Simulation summary

PET-OMAD-S (machine-learned potential) run on Re-Ru compound Re3Ru5 in P-6m2, hexagonal finished: ΔEf = -0.05 eV per atom
PET-OMAD-S (machine-learned potential) run on Mg2Pd3Ga in P-3m1 finished: ΔEf = -0.71 eV per atom
SevenNet-0 (machine-learned potential) run on Y-Sc-Zn compound YSc3Zn4 in P4/mmm, tetragonal finished: ΔEf = -0.38 eV per atom
r2SCAN+D3(BJ) run on vanadium titanium rhenium sulfide (V2TiReS8) in Pmm2, orthorhombic finished: ΔEf = -1.11 eV per atom
optPBE-vdW run on RbNaHgF6 in P312 (remark: doubtful: a missing or small moment may come from starting with too little spin, or none) finished: ΔEf = -1.86 eV per atom
SevenNet-0+D3(BJ) (machine-learned potential) run on MgHfO3 in C2/m finished: ΔEf = -3.13 eV per atom
SevenNet-0 (machine-learned potential) run on zirconium molybdenum nitride (ZrMo3N2) in Amm2, orthorhombic finished: ΔEf = -0.59 eV per atom
DFT-r2SCAN run on PdSn2 in Fm-3m finished: ΔEf = -0.35 eV per atom; vs experiment: PdSn2 (I41/acd): formation enthalpy -150 kJ/mol, or -0.518 eV per atom (at 300 K, by direct drop calorimetry)
rev-vdW-DF2 run on potassium bismuth selenide (K3BiSe4) in Cmmm, orthorhombic (remark: doubtful: it includes the strain energy of another functional's geometry) finished: ΔEf = -0.70 eV per atom
DFT-r2SCAN run on W-Pt-In compound WPt3In2 in P4/mmm, tetragonal finished: ΔEf = -0.30 eV per atom
PET-OMat-S (machine-learned potential) run on ordered InP0.8Sb0.2 in I-4, tetragonal finished: ΔEf = -0.19 eV per atom
revTPSS run on strontium copper palladium chloride (Sr2CuPdCl8) in Fmmm, orthorhombic (remark: not the ground state; doubtful: it includes the strain energy of another functional's geometry) finished: ΔEf = -1.47 eV per atom
mBEEF run on zirconium titanium vanadium nitride (Zr2TiVN4) in I4/mmm, tetragonal (remark: not the ground state; doubtful: it includes the strain energy of another functional's geometry) finished: ΔEf = -1.65 eV per atom
DFT-r2SCAN run on scandium gallium nitride (Sc3GaN) in Pm-3m, cubic finished: ΔEf = -1.31 eV per atom
DFT-r2SCAN run on ScYRb2Se3S in Pm, monoclinic finished: ΔEf = -1.98 eV per atom
SCAN run on barium lead tin sulfide (BaPb4SnS6) in C2/m, monoclinic (remark: doubtful: it includes the strain energy of another functional's geometry) finished: ΔEf = -0.88 eV per atom
MS2 run on Pt6Ge2S in P-62m (remark: doubtful: it includes the strain energy of another functional's geometry) finished: ΔEf = -0.10 eV per atom
DFT-HSE06 run on CuAl6Si2 in P-62m (remark: doubtful: it includes the strain energy of another functional's geometry) finished: ΔEf = 0.04 eV per atom
DFT-r2SCAN run on SnMnAgCuSe4 in I-4, tetragonal finished: ΔEf = -0.47 eV per atom
r2SCAN+rVV10 run on Ta-Nb-Co-Al compound TaNbCo6Al4 in I4/mmm, tetragonal finished: ΔEf = -0.37 eV per atom
DFT-PBEsol run on ordered PbS0.75Te0.25 in Cmmm, orthorhombic finished: ΔEf = -0.48 eV per atom
r2SCAN+rVV10 run on In2Ga2STeSe2 in Pm (remark: doubtful: it includes the strain energy of another functional's geometry) finished: ΔEf = -0.59 eV per atom
r2SCAN+D3(BJ) run on K5H4F in R-3m, rhombohedral finished: ΔEf = -0.85 eV per atom
rMS-RPBEl run on magnesium cadmium zinc sulfide (MgCd2ZnS4) in Pm, monoclinic (remark: doubtful: it includes the strain energy of another functional's geometry) finished: ΔEf = -0.80 eV per atom
DFT-HSE06 run on Zn5Hg3S5Se3 in P3m1, trigonal finished: ΔEf = -0.65 eV per atom
SevenNet-0+D3(BJ) (machine-learned potential) run on Lu4S3O4 in Amm2, orthorhombic finished: ΔEf = -3.07 eV per atom
rVV10 run on Hf3Se3S2Te in P1, triclinic finished: ΔEf = -1.32 eV per atom
DFT-PBEsol run on Ge5SSe2Te2 in R3m, rhombohedral finished: ΔEf = -0.18 eV per atom
DFT-PBEsol run on Mg-Ag-Sn compound Mg6AgSn in P4/mmm, tetragonal finished: ΔEf = -0.13 eV per atom
DFT-HSE06 run on TiTaRu4Al2 in P4/mmm finished: ΔEf = -1.01 eV per atom
r2SCAN+D3(BJ) run on NaLiRaSnSe4 in I-4 finished: ΔEf = -1.35 eV per atom
DFT (LDA) run on ordered Rb0.5Na0.5Br in P4/nmm, tetragonal finished: ΔEf = -1.94 eV per atom